First-principles data

CoCuAl12 (No. 148); MACE-MPA-0 (machine-learned potential); elastic constant C44 28.92 GPa; Poisson's ratio (Hill average) 0.379; longitudinal speed of sound in a polycrystal 6.041 km/s; transverse speed of sound in a polycrystal 2.664 km/s; elastic Debye temperature 361.2 K
MnTiSb2 (No. 164); PET-OMat-S (machine-learned potential); elastic constant C44 81.12 GPa; Poisson's ratio (Hill average) 0.268; longitudinal speed of sound in a polycrystal 4.486 km/s; transverse speed of sound in a polycrystal 2.524 km/s; elastic Debye temperature 303.2 K
Fe7Co5PtNi (P4mm); PET-OMat-S (machine-learned potential); elastic constant C44 111.2 GPa; Poisson's ratio (Hill average) 0.351; longitudinal speed of sound in a polycrystal 5.184 km/s; transverse speed of sound in a polycrystal 2.487 km/s; elastic Debye temperature 365.3 K
MgCd2ZnTe4 (No. 160), R3m atomic arrangement with 30% mixed pairs; PET-OMat-S (machine-learned potential); elastic constant C44 11.95 GPa; highest zone-centre vibration of the computed cell 261.0 cm⁻¹; energy relative to the R3m order with 40% unlike pairs 0.973 meV/atom; Poisson's ratio (Hill average) 0.329; longitudinal speed of sound in a polycrystal 3.289 km/s; transverse speed of sound in a polycrystal 1.659 km/s
Sc8Ge4TeSe3 (No. 166), keeping the Sc8Si4TeSe3 lattice; GGA-PBEsol (remark: doubtful: differences from other cells or methods may come from unequal k-meshes, smearings or other settings); elastic constant C44 68.46 GPa
Fe7Cr6 (No. 166); PET-OMat-S (machine-learned potential); elastic constant C44 79.70 GPa; Poisson's ratio (Hill average) 0.185; longitudinal speed of sound in a polycrystal 5.477 km/s; transverse speed of sound in a polycrystal 3.404 km/s; elastic Debye temperature 498.1 K
Zr3S (P6322); r²SCAN; elastic constant C44 44.51 GPa; Poisson's ratio (Hill average) 0.346; longitudinal speed of sound in a polycrystal 5.392 km/s; transverse speed of sound in a polycrystal 2.614 km/s; elastic Debye temperature 313.1 K
Co2CuIn (No. 123); MACE-MPA-0 (machine-learned potential) (remark: doubtful: it relaxed to a cell whose proportions differ from the given one's by over 8%); elastic constant C44 90.94 GPa; Poisson's ratio (Hill average) 0.321; longitudinal speed of sound in a polycrystal 4.750 km/s; transverse speed of sound in a polycrystal 2.441 km/s; elastic Debye temperature 341.5 K
YNi2TaO6 (No. 146), keeping the ScNi2TaO6 lattice; CHGNet 0.3.0 (machine-learned potential); elastic constant C44 56.80 GPa; Poisson's ratio (Hill average) 0.392; longitudinal speed of sound in a polycrystal 5.817 km/s; transverse speed of sound in a polycrystal 2.453 km/s; elastic Debye temperature 369.6 K
LaRuSbO6 (No. 149); CHGNet 0.3.0 (machine-learned potential); elastic constant C44 35.04 GPa; Poisson's ratio (Hill average) 0.381; longitudinal speed of sound in a polycrystal 5.223 km/s; transverse speed of sound in a polycrystal 2.289 km/s; elastic Debye temperature 318.6 K
Ti2TaNb5 (P42/mmc); PET-MAD-S 1.6 (machine-learned potential); elastic constant C44 17.22 GPa; Poisson's ratio (Hill average) 0.438; longitudinal speed of sound in a polycrystal 4.031 km/s; transverse speed of sound in a polycrystal 1.337 km/s; elastic Debye temperature 173.2 K
manganese hexafluorozirconate (MnZrF6) (No. 148); r²SCAN; elastic constant C44 30.99 GPa; largest spin moment on one atom 4.628 μB; Poisson's ratio (Hill average) -0.016; longitudinal speed of sound in a polycrystal 3.209 km/s; transverse speed of sound in a polycrystal 2.288 km/s; elastic Debye temperature 295.1 K
cadmium germanium diphosphide chalcopyrite; MACE-MPA-0 (machine-learned potential); elastic constant C44 29.65 GPa; Poisson's ratio (Hill average) 0.343; longitudinal speed of sound in a polycrystal 4.696 km/s; transverse speed of sound in a polycrystal 2.293 km/s; elastic Debye temperature 268.9 K [experiment: Debye temperature 340 K]
ZrPd5Zn (No. 123); GGA-PBEsol; elastic constant C44 80.64 GPa; Poisson's ratio (Hill average) 0.330; longitudinal speed of sound in a polycrystal 4.861 km/s; transverse speed of sound in a polycrystal 2.449 km/s; elastic Debye temperature 325.7 K
La2OSeF2 (No. 166); SevenNet-0 (machine-learned potential); elastic constant C44 32.28 GPa; Poisson's ratio (Hill average) 0.311; longitudinal speed of sound in a polycrystal 4.566 km/s; transverse speed of sound in a polycrystal 2.392 km/s; elastic Debye temperature 299.7 K
Nb2MoSi2 (No. 127); PET-OMat-S (machine-learned potential); elastic constant C44 131.7 GPa; Poisson's ratio (Hill average) 0.265; longitudinal speed of sound in a polycrystal 6.953 km/s; transverse speed of sound in a polycrystal 3.933 km/s; elastic Debye temperature 521.7 K
MoPd8 (No. 139); MEAM (force field); elastic constant C44 80.82 GPa; Poisson's ratio (Hill average) 0.378; longitudinal speed of sound in a polycrystal 4.895 km/s; transverse speed of sound in a polycrystal 2.170 km/s; elastic Debye temperature 297.4 K
CdAl2B6 (No. 191); PET-OMAD-S (machine-learned potential); elastic constant C44 3.05 GPa; Poisson's ratio (Hill average) 0.342
IrCo4Ni (No. 156); MACE-MPA-0 (machine-learned potential); elastic constant C44 82.62 GPa; Poisson's ratio (Hill average) 0.295; longitudinal speed of sound in a polycrystal 5.662 km/s; transverse speed of sound in a polycrystal 3.055 km/s; elastic Debye temperature 445.9 K
TiFePd2 (No. 139); EAM (force field); elastic constant C44 67.92 GPa; Poisson's ratio (Hill average) 0.375; longitudinal speed of sound in a polycrystal 4.862 km/s; transverse speed of sound in a polycrystal 2.175 km/s; elastic Debye temperature 297.4 K
MgCoAu2B (P4/mmm); PET-OMat-S (machine-learned potential); elastic constant C44 16.46 GPa; Poisson's ratio (Hill average) 0.388; longitudinal speed of sound in a polycrystal 3.959 km/s; transverse speed of sound in a polycrystal 1.695 km/s; elastic Debye temperature 232.5 K
FrKNaBi (No. 164); PET-MAD-S 1.6 (machine-learned potential); elastic constant C44 6.66 GPa; Poisson's ratio (Hill average) 0.179; longitudinal speed of sound in a polycrystal 2.219 km/s; transverse speed of sound in a polycrystal 1.388 km/s; elastic Debye temperature 127.2 K
Ba2HfFeO6 (No. 225); GGA-PBEsol; elastic constant C44 107.9 GPa; largest spin moment on one atom 1.645 μB; Poisson's ratio (Hill average) 0.246; longitudinal speed of sound in a polycrystal 6.402 km/s; transverse speed of sound in a polycrystal 3.717 km/s; elastic Debye temperature 527.8 K
ZrMoN2 (No. 174); PET-OMat-S (machine-learned potential); elastic constant C44 137.0 GPa; Poisson's ratio (Hill average) 0.288; longitudinal speed of sound in a polycrystal 7.575 km/s; transverse speed of sound in a polycrystal 4.130 km/s; elastic Debye temperature 601.9 K